Computed values

HSEsol run on Sn3GeSe8 (space group P-3m1), 2D sheet, 2 ML finished: EA = 5.55 eV
WC run on GaAlP2 (11-20) surface (space group R3m), 5.8 Å thick film (remark: doubtful: it includes the strain energy of another functional's geometry) finished: surface energy σ = 1.03 J/m^2
PBE run on BeNi3Al2 (010) surface (space group Cmmm), 12.0 Å thick film finished: calculated band-gap energy = 0.00 eV
PBEsol run on Ga5N2As3 (space group C2) finished: atomic volume = 17.3 Å³/atom
PBE run on Hf2Ti3C5 (space group R-3m) finished: DOS within ~0.4 eV of EF = 0.165 states/eV per atom
rSCAN run on SiSe2 (space group C2/c), Br substituting for Se, 1 in 24 finished: total spin moment ms of the cell = 1 μB, largest local magnetic moment (spin contribution) = 0.133 μB
PET-OMAD-S (machine-learned potential) run on Al3PN2 (space group Cmc21) (remark: without LO-TO splitting) finished: top zone-centre optical mode = 669 cm^-1
r²SCAN run on B1 cadmium oxide (remark: doubtful: the gap is so narrow that the bands may be crossed or inverted) finished: calculated smallest direct gap = 1.328 eV [expt.: smallest direct gap = 2.3 eV (approximate)]
PBE+D3(BJ) run on CdSnGe2O7 (space group C2) (remark: doubtful: it includes the strain energy of another functional's geometry) finished: formation energy from the elements = -1.58 eV per atom
PBEsol run on rhombohedral lithium niobate (11-20) surface (space group R3c), 5.1 Å thick film finished: EA = 2.78 eV [expt.: LiNbO3 (R3c): electron affinity = 1.5 eV]
r²SCAN run on alpha-SnO (space group P4/nmm), Al substituting for Sn, under -0.75% of biaxial strain in the (001) plane, 1 in 16 finished: DOS within ~0.4 eV of EF = 0.086 states/eV per atom
MACE-MPA-0 (machine-learned potential) run on In4Ga2AsP5 (space group Cm) finished: G_VRH = 30.82 GPa, E_VRH = 80.53 GPa, frequency of the highest optical mode at Γ in the computed cell = 332.8 cm^-1, mixing enthalpy with respect to Imm2 In2GaP3 and Imm2 In2GaAs3 = -5.467 meV per atom, isotropic Poisson ratio (VRH) = 0.306, empirical Vickers hardness estimate = 4.654 GPa
mBJ run on Sc3AlIn2N6 (space group C2/m) finished: hole effective mass (harmonic mean over directions) = 0.754 mₑ
HSE06 run on CeOS (space group P3m1) finished: calculated band-gap energy = 0.89 eV
PBEsol run on Ga6P5N (space group P31m) (remark: doubtful) finished: direction-averaged optical dielectric constant = 10.29, directionally averaged long-wavelength refractive index = 3.208
AM05 run on gallium phosphide, (10-10)-oriented film, ~10 Å thick, outermost P replaced by N finished: valence band maximum below the vacuum level = 4.91 eV
EAM (force field) run on bcc iron (001) surface, 4.2 Å thick film finished: surface energy σ = 2.47 J/m^2 [expt.: Fe (Im-3m): mean surface energy = 1.95 J/m²]
PBE run on strontium (space group Im-3m) finished: K0 = 12 GPa [expt.: Sr (Fm-3m): bulk modulus = 12 GPa]
PBE run on LiAuSn (space group P63/mmc) finished: atomic volume = 19.9 Å³/atom [expt.: volume = 19.01 Å³/atom (diffraction)]
PET-OMAD-S (machine-learned potential) run on Nb4C3N2 (space group C2/m) finished: G_VRH = 157.6 GPa, E_VRH = 384.5 GPa, frequency of the highest optical mode at Γ in the computed cell = 724.7 cm^-1, mixing enthalpy with respect to I4/m Nb4N5 and I4/m Nb4C5 = 8.647 meV per atom
PBE run on tetragonal lithium indium oxide, Zn(In) defect, on 1 of 8 sublattice sites (remark: doubtful) finished: total spin moment ms of the cell = 0.110 μB, largest local magnetic moment (spin contribution) = 0.019 μB
PBEsol run on Ca2Mg4AsBi3 (space group P3m1) finished: G_VRH = 25.94 GPa, E_VRH = 64.31 GPa, second-order elastic constant C11 = 76.75 GPa, second-order elastic constant C12 = 29.34 GPa
MACE-MPA-0 (machine-learned potential) run on Ga3Al2As2Sb3 (space group Cm) (remark: without LO-TO splitting) finished: top zone-centre optical mode = 307 cm^-1
r²SCAN run on MgZn2Se3 (space group P3m1), Al(Zn) defect (site 2 of 2), on 1 of 8 sublattice sites finished: length of lattice vector a = 4.114 Å, c = 9.970 Å, average distance from the dopant site to its 4 nearest neighbors = 2.453 Å, per-atom volume change ΔV/V0 = 1.988 %